1. skutterudite CoAs3 (Im-3, cubic): PBE+D3 bulk modulus B 125 GPa [measured: bulk modulus 101 GPa (skutterudite)]
2. bertrandite Be4Si2O7(OH)2: revTPSS bulk modulus B 65 GPa [measured: bulk modulus 70 GPa (bertrandite, single crystal, isothermal, static compression)]
3. chalcopyrite CdGeAs2: rVV10 bulk modulus B 51 GPa [measured: bulk modulus 69.9 GPa (from the measured elastic constants of Hailing et al. 1982)]
4. normal spinel MgAl2O4: r2SCAN bulk modulus B 201 GPa [measured: bulk modulus 195 GPa (cubic, polycrystal, 293 K)]
5. C15 ZrFe2 (Fd-3m): optB86b-vdW bulk modulus B 164 GPa [measured: bulk modulus 148.2 GPa (C15 Laves, polycrystal, corrected for porosity, ultrasonic pulse-echo)]
6. C15 ZrCr2 (Fd-3m): vdW-DF-cx bulk modulus B 192 GPa [measured: bulk modulus 162 GPa (C15)]
7. Ca2CuO3 (Immm, orthorhombic): r²SCAN+rVV10, Reuss's bound, as under hydrostatic pressure bulk modulus B 124 GPa
8. layered LiCoO2 (R-3m): r²SCAN0, Reuss's bound, as under hydrostatic pressure bulk modulus B 170 GPa [measured: bulk modulus 141 GPa (layered rhombohedral (O3), powder, 300 K, high-pressure synchrotron XRD)]